Calculated properties

When Zn substituting for Ge in V6SnGe in Pm-3 (1 in 4) is calculated with DFT-PBEsol, the substitution energy E_sub is 1.9 eV.
When CaRhIrSn2 in P4/nmm is calculated with DFT-PBEsol, the frequency of the lowest Γ-point optical mode (negative values denote imaginary frequencies) is 34.53 cm-1.
When Sn5CGe4 in #82 is calculated with DFT-r2SCAN, the atomic volume is 26 A^3/atom.
We ran DFT-r2SCAN on AlWO4 in #65 and found that its electronic density of states near the Fermi level (within about 0.4 eV) is 0.170 states/eV per atom.
When a Hf(W) center in Al5CuMoW in #123 (site fraction 1/4) is calculated with DFT-r2SCAN, the lattice parameter a is 3.764 Å, the lattice constant c is 8.312 Å, the mean distance between the dopant and its 12 nearest neighbours is 2.754 Å and the ΔV_atom/V_atom is 1.656 %.
When a P(Te) center (8-fold site) in Ni6GeTe2 in #107 (site fraction 1/8) is calculated with DFT-PBEsol, the electronic density of states near the Fermi level (within about 0.4 eV) is 0.609 states/eV per atom.
We ran DFT-r2SCAN on a neutral Mg(Cd) center (site 2 of 2) in ordered Mg0.375Cd0.25Zn0.375S in #6 (pure-element reservoirs, 32-atom supercell) and found that its formation enthalpy is -1.8 eV.
We ran N12 on Cu2TlKCl4 in #23 and found that its calculated band gap is 2.8 eV.
We ran DFT-r2SCAN on Hg substituting for Ag in Sr4PtAg in P4/mmm (1 in 4) and found that its substitution energy E_sub is -0.5 eV.
We ran DFT (LDA) on the Zn4Ag (110) surface in #87 (thickness t = 13.0 Å) (remark: doubtful: it includes the strain energy of another functional's geometry) and found that its γ_surf is 1.2 J m⁻².
When a Ga(Co) center in CoFe3Nb2 in #166 (site fraction 1/4) is calculated with DFT-HSE06, the electronic density of states near the Fermi level (within about 0.4 eV) is 0.607 states/eV per atom, the spin polarization P close to the Fermi level is 38.63 %, the net magnetic moment of the simulation cell (spin only) is 38.06 Bohr magnetons and the maximum atom-resolved spin moment is 3.147 Bohr magnetons.
When BaBrI in #189 is calculated with AM05, the enthalpy of formation is -2.3 eV/atom.
We ran DFT-r2SCAN on In2Al3P5 in C2 and found that its directional harmonic mean hole mass ⟨1/mh*⟩⁻¹ is 0.312 m_e, its modulus of rigidity (Hill average) is 44.12 GPa, its Hill-averaged Young's modulus is 112.1 GPa, its VRH Poisson's ratio is 0.270 and its Vickers hardness (empirical model) is 6.663 GPa.
We ran DFT-PBEsol on a neutral Ni(i) center in Ga8Ni6Mg in #148 (pure-element reservoirs, 30-atom supercell) and found that its formation enthalpy is -0.3 eV.
When ScGaO3 in C2/c is calculated with DFT-r2SCAN, the calculated min. direct gap is 4.306 eV.
When Ga9TeSe5S3 in #143 (large pair separation) is calculated with r2SCAN+D3(BJ), the calculated widest gap in the density of states around EF is 1.224 eV and the calculated occupied-unoccupied gap is 1.224 eV.
When KHO in P21/c is calculated with DFT-r2SCAN, the calculated band gap is 4.6 eV.
When the Ga2In2IrSr (001) surface in #51 (thickness t = 7.3 Å) is calculated with DFT-r2SCAN (remark: doubtful), the electronic density of states near the Fermi level (within about 0.2 eV) is 0.837 states/eV per atom.
When a two-dimensional structure of mercuric bromide (HgBr2) in #164 (3 ML) is calculated with DFT (LDA), the electron affinity (EA) is 5.5 eV.
When a neutral Al-on-Sc antisite (site 2 of 2) in YSc3Al2N6 in C2/m (36-atom cell) is calculated with DFT-r2SCAN, the calculated widest gap in the density of states around EF is 0.915 eV and the calculated occupied-unoccupied gap is 0.915 eV.
When Zr3Sn in Pm-3m is calculated with PET-OMAD-S (machine-learned potential), the atomic volume is 21 A^3/atom. As measured, Zr3Sn (Pm-3n) has a volume of 22.31 Å³/atom (diffraction).
When a Zn(In) center (site 7 of 8) in ordered InTe0.375Se0.375S0.25 in #6 (site fraction 1/16) is calculated with MACE-MPA-0 (machine-learned potential) (remark: doubtful: it includes the strain energy of another functional's geometry), the substitution energy E_sub is 0.4 eV.
We ran HSE03 on Sc substituting for Nb (4-fold site) in Nb5Si3 in Fmmm (1 in 20) and found that its electronic density of states near the Fermi level (within about 0.4 eV) is 0.293 states/eV per atom.
We ran PET-OMat-S+D3(BJ) (machine-learned potential) on SrCaW2O8 in P2 and found that its modulus of rigidity (Hill average) is 39.30 GPa, its Hill-averaged Young's modulus is 102.2 GPa, its Γ-point frequency of the computational cell's topmost phonon branch is 856.9 cm-1, its formation energy referenced to the P2/c phases of SrWO4 and CaWO4 is 8.031 meV per atom, its VRH Poisson's ratio is 0.300 and its longitudinal wave speed cL in a polycrystal is 4.696 km s⁻¹.